When PbSnSSe (R3m) is calculated with DFT-PBEsol, the formation enthalpy is -0.52 eV per atom.
When W2MoSi6 (C222) is calculated with DFT-PBE (remark: doubtful: it includes the strain energy of another functional's geometry), the formation enthalpy is -0.34 eV per atom.
We ran MACE-MPA-0 (machine-learned potential) on SrCeO3 (P3m1) and found that its formation enthalpy is -3.27 eV per atom. When SrCeO3 (Pnma) is measured, the formation enthalpy is -1687 kJ/mol (298.15 K, solution calorimetry in HCl + KI).
We ran DFT-PBEsol on RbSn3 (P63/mmc) and found that its formation enthalpy is -0.16 eV per atom.
When Y4Ni3PtSb4 (P-43m) is calculated with SevenNet-l3i5 (machine-learned potential), the formation enthalpy is -1.00 eV per atom.
We ran SevenNet-0 (machine-learned potential) on HfZr2TiO8 (I-4) and found that its formation enthalpy is -3.33 eV per atom.
When baddeleyite-type HfO2 is calculated with DFT (r2SCAN) (remark: doubtful: it includes the strain energy of another functional's geometry), the formation enthalpy is -3.92 eV per atom. When it is measured, the formation enthalpy is -1144.7 kJ/mol, or -3.9547 eV/atom (monoclinic, 298 K).
We ran DFT (LDA) on α-GeSe (Pnma) (remark: doubtful: it includes the strain energy of another functional's geometry) and found that its formation enthalpy is -0.19 eV per atom. In experiments on GeSe (Pnma), the formation enthalpy is -50.3 kJ/mol (298.15 K).
When Hf4ZrC5 (Immm) is calculated with LAK (remark: doubtful: it includes the strain energy of another functional's geometry), the formation enthalpy is -1.05 eV per atom.
When Sb2Ga2Se4TeS (Pm) is calculated with DFT-PBE (remark: doubtful: it includes the strain energy of another functional's geometry), the formation enthalpy is -0.32 eV per atom.
When Y2TaNbO8 (C2) is calculated with DFT-PBE, the formation enthalpy is -3.25 eV per atom.
We ran DFT (LDA) on InGa3Sb4 (R3m) (remark: doubtful: it includes the strain energy of another functional's geometry) and found that its formation enthalpy is -0.08 eV per atom.
When AlInGa2O6 (R3) is calculated with PBE+D3(BJ) (remark: doubtful: it includes the strain energy of another functional's geometry), the formation enthalpy is -2.07 eV per atom.
We ran DFT-PBE on Cd2Zn6SeS5Te2 (Cmm2) and found that its formation enthalpy is -0.63 eV per atom.
We ran DFT-PBEsol on Fe3Co2 (Fmmm) (remark: doubtful) and found that its formation enthalpy is 0.17 eV per atom.
When Be3La2P4 (P-6m2) is calculated with AM05 (remark: doubtful: it includes the strain energy of another functional's geometry), the formation enthalpy is -0.61 eV per atom.
When Li4Zn4Sb3P (P-43m) is calculated with DFT-PBEsol, the formation enthalpy is -0.36 eV per atom.
When Li3Cd (Fm-3m) is calculated with DFT-PBEsol, the formation enthalpy is -0.16 eV per atom.
We ran MACE-MPA-0 (machine-learned potential) on LaZn2 (Imma) and found that its formation enthalpy is -0.37 eV per atom. Measurements on it find a formation enthalpy of -101 kJ/mol (give or take 0.061, at 298 K, by solution calorimetry in tin).
We ran PBE+D3(BJ) on an atomically thin sheet of LaTe3 (Cmcm) (1 layer) and found that its formation enthalpy is -1.03 eV per atom.
When LuNi2Ge2 (I4/mmm) is calculated with AM05 (remark: doubtful: it includes the strain energy of another functional's geometry), the formation enthalpy is -0.69 eV per atom.
When TiTaC (R3m) is calculated with PET-OMat-S (machine-learned potential), the formation enthalpy is -0.61 eV per atom.
We ran vdW-DF-cx on Li2AgPd (Fm-3m) (remark: doubtful: it includes the strain energy of another functional's geometry) and found that its formation enthalpy is -0.26 eV per atom.
We ran PW91 on BaCdOSe (Pm) (remark: doubtful: it includes the strain energy of another functional's geometry) and found that its formation enthalpy is -1.65 eV per atom.